DFT results

| compound | symmetry | system | method | remark | result | experiment |
|---|---|---|---|---|---|---|
| orthorhombic ordered Hf<sub>0.5</sub>Zr<sub>0.5</sub>GeO<sub>4</sub> | C222, #21 | - | SevenNet-0+D3(BJ) (machine-learned potential) | - | frequency of the lowest Γ-point optical mode (negative values denote imaginary frequencies) 50.62 cm⁻¹ | - |
| orthorhombic SnHfO<sub>4</sub> | Pnc2, #30 | - | DFT (PBEsol) | - | frequency of the lowest Γ-point optical mode (negative values denote imaginary frequencies) 113.6 cm⁻¹; ⟨ε<sub>∞</sub>⟩ 4.632; isotropically averaged refractive index n(λ → ∞) 2.152 | - |
| rhombohedral B<sub>2</sub>NP | R3m, #160 | (0001) biaxial strain, ε = -1.5% | PET-OMAD-S (machine-learned potential) | - | frequency of the lowest Γ-point optical mode (negative values denote imaginary frequencies) 279.8 cm⁻¹ | - |
| rock-salt SnSb | Fm-3m | -1% uniaxial strain along [001] | DFT (r2SCAN) | - | frequency of the lowest Γ-point optical mode (negative values denote imaginary frequencies) 62.75 cm⁻¹ | - |
| trigonal NiZnGa<sub>2</sub> | P-3m1, #164 | P = 4 GPa | DFT (PBEsol) | - | frequency of the lowest Γ-point optical mode (negative values denote imaginary frequencies) 138.1 cm⁻¹ | - |
| cubic VMn<sub>2</sub>Hf | Fm-3m, #225 | - | MACE-MPA-0 (machine-learned potential) | - | frequency of the lowest Γ-point optical mode (negative values denote imaginary frequencies) 208.7 cm⁻¹ | - |
| orthorhombic ordered Mg<sub>0.5</sub>Zn<sub>0.5</sub>Sn<sub>2</sub>O<sub>5</sub> | Amm2, #38 | - | SevenNet-0 (machine-learned potential) | - | frequency of the lowest Γ-point optical mode (negative values denote imaginary frequencies) 70.78 cm⁻¹ | - |
| YAlO3 | R-3c | +1% biaxial strain in the (0001) plane, other dimensions held | DFT (PBEsol) | - | frequency of the lowest Γ-point optical mode (negative values denote imaginary frequencies) 31.94 cm⁻¹; ⟨ε<sub>∞</sub>⟩ 4.282; isotropically averaged refractive index n(λ → ∞) 2.069; birefringence n<sub>∥</sub> − n<sub>⊥</sub> relative to the optic axis -0.052 | unstrained YAlO3 (Pnma): refractive index = 1.96, size of the birefringence = 0.017 (single crystal, at 589 nm); unstrained YAlO3 (orthorhombic distorted perovskite (Pbnm), Pnma): electronic permittivity = 3.677 (single crystal, along a, 300 K, spectroscopic ellipsometry) |
| trigonal SnGe<sub>4</sub>Si | P3m1, #156 | (11-20) biaxial strain, ε = -1.5% | DFT (PBE) | - | frequency of the lowest Γ-point optical mode (negative values denote imaginary frequencies) 43.61 cm⁻¹ | - |
| orthorhombic KLaZr<sub>2</sub>O<sub>6</sub> | Amm2, #38 | - | SevenNet-l3i5+D3(BJ) (machine-learned potential) | - | frequency of the lowest Γ-point optical mode (negative values denote imaginary frequencies) -35.55 cm⁻¹ | - |
| Ca2TiMnO6 | P4/mmm | - | PET-OMat-S (machine-learned potential) | not the ground state | frequency of the lowest Γ-point optical mode (negative values denote imaginary frequencies) -91.80 cm⁻¹ | - |
| tetragonal strontium stannate | P4/mmm, #123 | lattice fixed to that of SrTiO<sub>3</sub> | DFT (PBEsol) | - | frequency of the lowest Γ-point optical mode (negative values denote imaginary frequencies) 127.9 cm⁻¹ | - |
| AuCuSn2 | P-3m1 | - | MACE-MPA-0 (machine-learned potential) | - | frequency of the lowest Γ-point optical mode (negative values denote imaginary frequencies) 28.74 cm⁻¹ | - |
| cubic Ca<sub>2</sub>OsH<sub>6</sub> | Fm-3m, #225 | (110) biaxial strain, ε = +1% | DFT (PBE) | - | frequency of the lowest Γ-point optical mode (negative values denote imaginary frequencies) 152.8 cm⁻¹ | - |
| trigonal WSSe | P-3m1, #164 | (0001) biaxial strain, ε = +3% | PBE+D3(BJ) | - | frequency of the lowest Γ-point optical mode (negative values denote imaginary frequencies) 25.11 cm⁻¹; ⟨ε<sub>∞</sub>⟩ 12.76; isotropically averaged refractive index n(λ → ∞) 3.572 | - |
| cassiterite (tin dioxide) | - | under +2.4% shear between [001] and [100] | MACE-MPA-0 (machine-learned potential) | - | frequency of the lowest Γ-point optical mode (negative values denote imaginary frequencies) 112.1 cm⁻¹ | - |
| tetragonal BaYLi<sub>2</sub>O<sub>5</sub> | P4/mmm, #123 | - | MACE-MPA-0 (machine-learned potential) | doubtful: it relaxed to a cell whose proportions differ from the given one's by over 8% | frequency of the lowest Γ-point optical mode (negative values denote imaginary frequencies) 69.01 cm⁻¹ | - |
| trigonal ordered Si<sub>0.5</sub>Ge<sub>0.5</sub> | P3m1, #156 | - | DFT (PBEsol) | - | frequency of the lowest Γ-point optical mode (negative values denote imaginary frequencies) 53.21 cm⁻¹ | - |
| trigonal B<sub>2</sub>AlSb<sub>3</sub> | P3m1, #156 | - | DFT (PBE) | - | frequency of the lowest Γ-point optical mode (negative values denote imaginary frequencies) 35.60 cm⁻¹ | - |
| orthorhombic Al<sub>3</sub>AsSb<sub>2</sub> | Imm2, #44 | - | DFT (PBEsol) | - | frequency of the lowest Γ-point optical mode (negative values denote imaginary frequencies) 62.50 cm⁻¹ | - |
| rhombohedral YGaN<sub>2</sub> | R-3m, #166 | - | PET-OMat-S (machine-learned potential) | - | frequency of the lowest Γ-point optical mode (negative values denote imaginary frequencies) 76.84 cm⁻¹ | - |
| WC-type niobium nitride | P-6m2, #187 | - | DFT (PBE) | - | frequency of the lowest Γ-point optical mode (negative values denote imaginary frequencies) 503.7 cm⁻¹ | - |
| monoclinic ordered YGa<sub>1.5</sub>Al<sub>0.5</sub>N<sub>3</sub> | Cm, #8 | - | PET-OMAD-S (machine-learned potential) | - | frequency of the lowest Γ-point optical mode (negative values denote imaginary frequencies) 65.67 cm⁻¹ | - |
| löllingite-type ruthenium diarsenide | - | (001) biaxial strain, ε = +3% | DFT (PBE) | - | frequency of the lowest Γ-point optical mode (negative values denote imaginary frequencies) 118.2 cm⁻¹ | - |